Simulation summary

Formula; Symmetry; System; Theory; Remark; Calculated Eg [eV]; experiment
rhombohedral BTO; R3m; biaxial ε∥ = +1.5%, (0001) plane; GW (G0W0@PBE); -; 4.0; unstrained BaTiO3 (phase not stated): band gap = 3.41 eV (polycrystal, thermal gap extrapolated to 0 K from high-temperature redox enthalpies, high-temperature equilibrium conductivity)
ordered Sc0.5Al0.5N; P4/mmm; -; PW91; -; 0.8; -
HfTiO4; P-4m2; -; PBE0; -; 4.6; HfTiO4 (orthorhombic, Pbcn): optical gap = 3.42 eV (film, as deposited, indirect allowed transition, XPS Hf:Ti 0.48:0.52, optical absorption)
CdHg2Te3; C2; -; r2SCAN; -; 1.1; -
GeN4Si2; R3m; -; GFN1-xTB (tight binding); -; 2.7; -
Ag3BiO3; R3c; -; HSE06@PBE; -; 2.7; -
zinc-blende Si0.5Ge0.5; F-43m; -; GW (G0W0@PBE); -; 1.0; Si0.5Ge0.5 (alloy, amorphous): optical gap = 1.43 eV (film, hydrogenated a-Si,Ge:H, about 50 at.% Ge, magnetron sputtered, Tauc plot)
hexagonal molybdenum phosphide; -; biaxial ε∥ = +1%, (0001) plane; LAK; -; 0.0; unstrained MoP (P-6m2): band gap = 0 eV (a metal, no gap)
ordered In0.25Ga0.75Se; P3m1; -; PBE+D3(BJ); -; 0.6; -
trigonal selenium; P3221; -; LDA; doubtful: the gap is so narrow that the bands may be crossed or inverted; 0.1; band gap = 1.8 eV (hexagonal selenium, quoted experimental value)
Sn2S3Te; R-3m; +2% uniaxial strain along [11-20]; PBE+D3(BJ); doubtful: so small a gap may close between the k-points; 0.1; -
SnGe3Te4; Cm; -1.5% biaxial strain in the (001) plane; r2SCAN; -; 0.4; -
Bi2InSb3S9; -; sheet; revPBE; -; 0.9; -
CrN2W; P-3m1; -; SCAN; doubtful; 0.0; -
B2 rhodium aluminide; Pm-3m; at p = 6 GPa; PBEsol; -; 0.0; -
Au4CdK2S4; Ibam; biaxial ε∥ = +1%, (010) plane; PBE+D3(BJ); -; 2.0; unstrained Au4CdK2S4 (orthorhombic): band gap = 2.79 eV
Pb3SSi; P3m1; at p = 2 GPa; PBE; -; 0.0; -
ordered Zr0.5Ti0.5Pb; Pmma; under uniaxial strain of +1% in the [100] direction; revPBE+SOC; -; 0.0; -
Br2FeNiP2; Pm; under biaxial strain of -3.6% in the (001) plane, other dimensions fixed; LDA; -; 0.0; -
S5TaV; P2/m; -; SCAN; -; 0.0; -
CdI2-type MgI2; P-3m1; +2% biaxial strain in the (0001) plane; HSE06; -; 4.3; -
WMoSe2Te2; P-6m2; +2.4% biaxial strain in the (0001) plane; PBE+D3(BJ); -; 0.5; -
NbW2CN2; P-6m2; +2.4% uniaxial strain along [0001], other dimensions held; PBEsol; -; 0.0; -
AgNaO; P4/nmm; -; HSE06; -; 0.6; -